Compound & Symmetry & System & Theory & Remark & Result & experimental value \\
\hline
ordered In$_{0.6}$Al$_{0.4}$Sb & I$\bar{4}$m2, no. 119 & neutral Sb monovacancy (VSb) (next to 2 Al and 2 In), 30-atom supercell, referenced to the pure elements & DFT-LDA & doubtful: it includes the strain energy of another functional's geometry & formation energy E$_f$ 3.12 eV & - \\
Fe5Pt2PdNi2 & Pmmm & (110) surface, 4.3 Å film & HSE & - & calculated E$_g$ 0.00 eV & - \\
(1 0 0)-oriented La$_2$Ni$_2$In surface & P4/mbm, no. 127 & thickness t = 7.5 Å & r²SCAN & - & average nearest-neighbour interatomic distance 2.591 angstrom; film thickness (nucleus to nucleus) 6.587 angstrom; closest atom–atom distance 2.443 angstrom & - \\
Co2AlGe2 & - & (0001) film, about 9 Å thick (on the ordered crystal's own axes) & GGA-PBEsol & - & work function φ 4.70 eV & - \\
(0 0 1)-oriented CaTcF$_6$ surface & Fm$\bar{3}$m, no. 225 & thickness t = 8.3 Å & HISS+SOC & - & electronic density of states near the Fermi level (within about 0.2 eV) 0.695 states/eV per atom & - \\
Ga$_3$AlP$_2$As$_2$ & Fmm2, no. 42 & neutral As monovacancy (VAs), simulation box of 32 atoms & rMS-RPBEl & - & total magnetization of the cell 0.969 μ_B; largest single-site spin moment (m$_{max}$) 0.118 μ_B & - \\
(0 0 1)-oriented KGaH$_2$ surface & Cmcm, no. 63 & thickness t = 18.0 Å & WC & doubtful: it includes the strain energy of another functional's geometry & surface energy 0.62 J/m^2 & - \\
PdAsS & P213 & - & MACE-MPA-0 (machine-learned potential) & - & average volume per atom 18.0 Å^3/atom & volume = 17.56 Å³/atom (diffraction) \\